First-principles data

We ran HISS on the (100) facet of YCuBC in P4/nmm, tetragonal (t_film = 3.5 Å) and found that its work function φ is 3.48 eV.

We ran DFT-HSE06 on the (110) facet of RuSn in Pm-3m, cubic (t_film = 18.1 Å) (remark: doubtful: the k-mesh, or the interpolation on it, may be too coarse) and found that its work function φ is 4.75 eV.

When orthorhombic CaTiO3 in Pnma is calculated with MACE-MPA-0 (machine-learned potential), the V/N is 11.5 Å³/atom. In experiments on it, the volume is 11.18 Å³/atom (diffraction).

We ran DFT-HSE06 on the (001) surface of Pt5NiCu6 in Immm (11.4 Å film) and found that its magnetic moment per atom is 0.09 μ_B/atom.

When a neutral vacancy on the bismuth sublattice (VBi) in Mg8Bi in I4/mmm, tetragonal (calculated in a cell of 72 atoms) is calculated with DFT-HSE06, the mean density of states in a window of roughly ±0.4 eV centred on E_F is 0.360 states/eV per atom.

When Li substituting for Cu in LaYPdCu in F-43m (1 in 8) is calculated with DFT-r2SCAN, the substitutional energy is 0.34 eV.

When the (110) surface of Ca2Sn2AsP in P4mm (8.9 Å film) is calculated with BEEF-vdW, the mean density of states in a window of roughly ±0.2 eV centred on E_F is 0.223 states/eV per atom.

We ran HSEsol+SOC on the (11-20) facet of TiVMo2N4 in P3m1, trigonal (t_film = 5.6 Å) and found that its work function φ is 3.88 eV.

When a neutral interstitial copper atom (Cu_i) in VPt2Se4Te2 in C2/m, monoclinic (calculated in a cell of 27 atoms) is calculated with optB88-vdW, the mean density of states in a window of roughly ±0.4 eV centred on E_F is 0.458 states/eV per atom, the spin polarization near the Fermi level is 45.03 %, the total magnetization of the cell is 5.069 μB and the maximum local spin moment is 1.832 μB.

We ran DFT-HSE06 on an arsenic dopant on an oxygen site (AsO) (site 1 of 4) in CdZn3O4 in P21, monoclinic (1-in-16 replacement) (remark: doubtful) and found that its calculated largest eigenvalue gap in the neighborhood of the Fermi level is 0.787 eV. As measured, CdZn3O4 (alloy, P63mc) has a band gap of 2.46 eV (film, near-band-edge luminescence).

We ran PET-OMat-S (machine-learned potential) on the (110) surface of Ta3W4Cr in P4/mmm (11.1 Å film) and found that its surface energy is 2.76 J/m².

When a tungsten dopant on a hafnium site (WHf) in Hf2S in P-3m1, trigonal (1-in-18 replacement) is calculated with DFT-PBEsol, the mean density of states in a window of roughly ±0.4 eV centred on E_F is 0.411 states/eV per atom.

We ran DFT-HSE06 on SnHgSe2 in R3m, rhombohedral and found that its calculated bandgap is 0.63 eV.

When Cu3Si2 in R-3m is calculated with PET-OMat-S (machine-learned potential), the elastic stiffness constant C44 is 54.08 GPa, the isotropic Poisson ratio (VRH) is 0.365, the longitudinal sound velocity v_l (polycrystalline) is 5.152 km s⁻¹, the aggregate shear-wave velocity V_S is 2.377 km s⁻¹ and the Debye temperature Θ_D from the average sound velocity is 342.7 K.

When the (0001) facet of Ag6Al in R-3, rhombohedral (t_film = 4.7 Å) is calculated with DFT (LDA), the calculated bandgap is 0.00 eV.

We ran r²SCAN+D4 on a cadmium dopant on a zinc site (CdZn) (site 2 of 3) in BaZn5 in Cmcm, orthorhombic (1-in-20 replacement) and found that its mean density of states in a window of roughly ±0.4 eV centred on E_F is 0.378 states/eV per atom.

We ran r²SCAN+D3(BJ) on V2S in P4/nmm, tetragonal and found that its mean density of states in a window of roughly ±0.4 eV centred on E_F is 0.664 states/eV per atom.

When SnGeBi2Te5 in R3m, rhombohedral is calculated with optB88-vdW, the calculated largest eigenvalue gap in the neighborhood of the Fermi level is 0.281 eV and the calculated E_gap (HOMO-LUMO) is 0.281 eV.

We ran DFT-r2SCAN on a neutral H interstitial in TiTaAl4 in Cmcm (36-atom cell, from the pure elements) and found that its energy of formation is 0.55 eV.

When a vanadium dopant on a hafnium site in HfSnPt2Se8 in P2/m, monoclinic (1-in-4 replacement) is calculated with r²SCAN+rVV10 (remark: doubtful: the moment doesn't fit the electron count, so bands are partly filled on this k-mesh), the calculated largest eigenvalue gap in the neighborhood of the Fermi level is 0.322 eV and the calculated E_gap (HOMO-LUMO) is 0.000 eV.

We ran DFT-HSE06 on a neutral Zn vacancy (site 7 of 7) in Zn7Se5Te2 in R3m (42-atom cell, from the pure elements) (remark: doubtful: it includes the strain energy of another functional's geometry) and found that its energy of formation is 4.11 eV.

When a neutral native silver interstitial (Ag_i) in Rb2PdAgF6 in I4/mmm, tetragonal (30-atom supercell, elemental reference states) is calculated with DFT-PBEsol, the energy of formation is 2.13 eV.

We ran DFT-PBEsol on DyTi2In3Ga in Fmm2, orthorhombic and found that its magnetic moment per atom is 0.66 μ_B/atom.

When a neutral selenium antisite on the tin site (SeSn) (site 1 of 3) in ZrSn3SSe7 in P1, triclinic (24-atom supercell, elemental reference states) is calculated with N12 (remark: doubtful: it includes the strain energy of another functional's geometry), the energy of formation is 1.68 eV.